Simulation summary

SnReS4 (#12), at 6 GPa by r2SCAN+rVV10 → V/N 18.2 Å3/atom
HgAsSb (#156), +2% biaxial strain in the (0001) plane by DFT-LDA → V/N 24.4 Å3/atom
Li14MnCuO9 (#143), +2% biaxial strain in the (0001) plane by r²SCAN → V/N 9.3 Å3/atom
ZrScTi2Ni8In4 (#139) by GGA-PBEsol → V/N 14.4 Å3/atom
Ta5S8 (#12), at 3 GPa by rev-vdW-DF2 → V/N 17.3 Å3/atom
Al4InGaN2 (#187) by r²SCAN → V/N 13.5 Å3/atom
La4Ag2InGa (#166) by r²SCAN → V/N 28.5 Å3/atom
Pb3H4Br2 (P-3m1) by SevenNet-l3i5 (machine-learned potential) → V/N 25.5 Å3/atom
CsPbF3 (#161) by DFT-LDA → V/N 20.3 Å3/atom [lab value: volume 21.84 Å³/atom (diffraction)]
Ti6CuRhPt4 (#47) by r²SCAN → V/N 15.0 Å3/atom
LiScPdGe (#215) by r²SCAN → V/N 16.3 Å3/atom
K3AuSn4 (Pmmn), at 3 GPa by PET-OMat-S (machine-learned potential) → V/N 32.2 Å3/atom
Rh7Au2 (#162) by r²SCAN → V/N 14.8 Å3/atom
Sn4GeSi7 (P3m1) by PET-OMat-S (machine-learned potential) → V/N 25.3 Å3/atom
2H-NbSe2 by HSE06+D3(BJ) → V/N 20.6 Å3/atom [lab value: volume 21.44 Å³/atom (diffraction)]
Ta6O (#12) by r²SCAN → V/N 16.4 Å3/atom
NiPt6In (P4/mmm), +1% biaxial strain in the (100) plane by GGA-PBEsol → V/N 15.0 Å3/atom
SrCaSn2O6 (#123) by rigid-ion Morse (force field) → V/N 13.2 Å3/atom
CaH2F4 (#70) by GGA-PBEsol → V/N 10.6 Å3/atom
Ba4Zr3O10 (#139), at 12 GPa by GGA-PBEsol → V/N 14.4 Å3/atom
Al2PSb (#40) by r²SCAN → V/N 24.7 Å3/atom
orthorhombic perovskite NdGaO3, +1% biaxial strain in the (001) plane by GGA-PBEsol → V/N 11.5 Å3/atom [lab value: unstrained NdGaO3 (Pnma): volume 11.44 Å³/atom (diffraction)]
CaWO4 (#88), +3% biaxial strain in the (100) plane by r²SCAN → V/N 13.5 Å3/atom [lab value: unstrained CaWO4 (I41/a): volume 13.04 Å³/atom (298 K, diffraction)]
Pd2Te (#194) by MS0 → V/N 18.9 Å3/atom
C6H6In2F2Se4 (P-1), at 1 GPa by r2SCAN+D3(BJ)-ATM+SOC → V/N 15.5 Å3/atom
Ag4SeF2 (I4/mmm) by rev-vdW-DF2 → V/N 20.9 Å3/atom
Cd2PtSn (#36), +1% uniaxial strain along [001] by r²SCAN → V/N 21.1 Å3/atom
Ca2CdSbBi (#36) by r²SCAN → V/N 30.6 Å3/atom
C18H4F4N4S4 (#2), at 1.5 GPa by HSE06+D3 → V/N 11.4 Å3/atom [lab value: C18H4F4N4S4 (P-1) at ambient pressure: volume 12.15 Å³/atom (93 K, diffraction)]
Ag2HgSiS3Te (#8) by GGA-PBEsol → V/N 23.5 Å3/atom
In5AlP6 (#6), +1.5% biaxial strain in the (010) plane by HSE → V/N 25.2 Å3/atom
NiAs-type TiSe by r²SCAN → V/N 17.2 Å3/atom [lab value: volume 17.06 Å³/atom (diffraction)]